DFT results

Formula & Symmetry & System & measured & Method & Remark & Result \\
\hline
NaAlSnTe$_4$ & I-4 & - & - & AM05 & - & harmonic mean of the directional hole effective masses 1.171 mₑ \\
In$_2$AlNSb$_2$ & P3m1 & under 2 GPa & - & DFT-r2SCAN & doubtful & ρ$_{ab}$ (phonon-limited, 300 K) 79.28 μΩ-cm; 300 K lattice-scattering resistivity along c 132.2 μΩ-cm; electron-phonon coupling parameter 0.349; conduction-electron mean free path at 300 K 6.966 nm \\
MgGd$_3$O & Pm-3m & - & - & DFT-r2SCAN & not the ground state & net spin moment 4.49 μ_B/atom \\
GaAl$_2$As$_3$ & Immm & - & - & DFT-r2SCAN & - & D(E) averaged from about 0.2 eV below to about 0.2 eV above E$_F$ 0.448 states/eV per atom \\
CuCNSe & P6$_3$mc & using the CuCNS cell parameters & - & DFT-HSE06 & - & calculated E$_g$ 2.66 eV \\
MgSc$_2$Ti & Cmmm & - & - & DFT-HSE06 & - & D(E) averaged from about 0.4 eV below to about 0.4 eV above E$_F$ 0.671 states/eV per atom; highest phonon frequency at q = 0 for the cell used in the calculation 265.0 1/cm \\
bismuth tungstate (Bi$_2$WO$_6$) & Aea2 & under 2 GPa & Bi2WO6 (orthorhombic Aurivillius, Pca21) at ambient pressure: highest zone-centre phonon = 816 cm⁻¹ (powder, 300 K, Raman) & DFT-PBEsol & without LO-TO splitting & ω$_{max}$(Γ) 986 1/cm \\
In$_2$GaAs$_2$Sb & P-3m1 & [0001], [1-100] shear strain component = +1.12% & - & DFT-r2SCAN & - & D(E) averaged from about 0.2 eV below to about 0.2 eV above E$_F$ 0.428 states/eV per atom; elastic strain energy 0.380 meV per atom; shear stress σ$_s$ 0.441 GPa \\
EuAg5 & F-43m & - & - & PBEsol+SOC & - & calculated E$_g$ 0.00 eV \\
Rh$_5$Cu & P4/mmm & under 4 GPa & - & r2SCAN+rVV10 & - & D(E) averaged from about 0.2 eV below to about 0.2 eV above E$_F$ 1.215 states/eV per atom \\
FrNa2AsO4 & I-42m & - & - & DFT-HSE06 & - & calculated lowest direct bandgap 4.755 eV \\
NbCo$_2$Cu & P4/mmm & - & - & DFT-PBEsol & - & C13 191.7 GPa; C33 336.6 GPa; C44 139.8 GPa; Poisson's ratio (Hill) 0.295; longitudinal sound speed in the polycrystalline material 6.331 km/s; transverse wave speed c$_T$ in a polycrystalline solid 3.412 km/s \\
Ti$_5$VC$_3$ & P31m & - & - & DFT (LDA) & - & calculated E$_g$ 0.00 eV \\
CdZnPb$_2$As$_4$ & I-4 & using the CdZnPb$_2$Sb$_4$ cell parameters & - & r2SCAN+SOC & - & D(E) averaged from about 0.2 eV below to about 0.2 eV above E$_F$ 0.097 states/eV per atom \\
FrLuSe$_2$ & R-3m & - & - & DFT-HSE06 & - & calculated E$_g$ 2.69 eV \\
rutile iridium oxide & - & +3% [001] uniaxial strain, lateral dimensions fixed & - & DFT-PBEsol & - & ρλ along the c-axis 14.90 10⁻¹⁶ Ω m²; elastic strain energy 19.05 meV per atom; stress along the uniaxial loading direction (positive for tension) 18.91 GPa \\
Li$_5$BrI$_4$ & I4/mmm & - & - & PBEsol+D3(BJ) & - & E$_{form}$ -1.71 eV per atom \\
Ta$_5$Ti$_3$C$_4$ & Cm & - & - & DFT-HSE06 & - & calculated E$_g$ 0.00 eV \\
K$_2$PtS$_2$ & Cmc2$_1$ & under 3 GPa & - & DFT-r2SCAN & without LO-TO splitting & ω$_{max}$(Γ) 368 1/cm \\
Hg$_5$S$_4$Te & R3m & - & - & PET-MAD-S 1.6 (machine-learned potential) & - & E$_{form}$ -0.20 eV per atom \\
Ba$_2$SrSiCl$_2$ & Immm & - & - & r2SCAN+rVV10 & - & lowest zone-center optical phonon frequency (negative if imaginary) 63.80 1/cm \\
Mg$_2$RuInGa$_2$ & C2/m & - & - & DFT-r2SCAN & - & D(E) averaged from about 0.4 eV below to about 0.4 eV above E$_F$ 0.394 states/eV per atom; highest phonon frequency at q = 0 for the cell used in the calculation 292.8 1/cm \\
Cu2ZnSnS4 & I-42m & - & thermal conductivity = 3 W/(m K) (300 K, measured total conductivity of a poor electrical conductor) & PET-OMat-S (machine-learned potential) & - & Tr(κ$_L$)/3 at 300 K 8.601 W/mK; basal-plane (⊥ c) lattice thermal conductivity at T = 300 K 9.083 W/mK; lattice thermal conductivity κ$_L$ along c at 300 K 7.636 W/mK; average κ$_L$ at 300 K (isotopically pure) 8.702 W/mK \\
Al$_2$NP & Pmc2$_1$ & -4.5% [010] uniaxial strain, lateral dimensions fixed & - & SevenNet-l3i5+D3(BJ) (machine-learned potential) & - & elastic strain energy 14.40 meV per atom; stress along the uniaxial loading direction (positive for tension) -7.389 GPa \\
CuSi2P3 & Imm2 & - & - & DFT-PBEsol & - & bulk modulus B 105 GPa \\
Pd$_3$Pt$_5$In$_4$ & P-1 & - & - & SCAN+rVV10 & doubtful: it includes the strain energy of another functional's geometry & E$_{form}$ -0.51 eV per atom \\
CdZn2HgSeTe3 & Cm & - & - & DFT (LDA) & - & volume 28.9 Å3/atom \\
Be3PbS3Se & P3m1 & - & - & B3LYP & - & volume 19.5 Å3/atom \\
Rb$_2$BaThSe$_4$ & P2/m & - & - & DD-PBE0 & - & calculated lowest direct bandgap 3.295 eV \\
Nb$_2$Zn & I4/mcm & - & - & DFT-r2SCAN & - & ρλ along the c-axis 8.652 10⁻¹⁶ Ω m² \\
Ta$_4$CN & C2/m & - & - & DFT-r2SCAN & - & volume 13.6 Å3/atom \\
YAgTe$_2$ & Pmm2 & - & - & DFT-PBEsol & - & volume 27.1 Å3/atom \\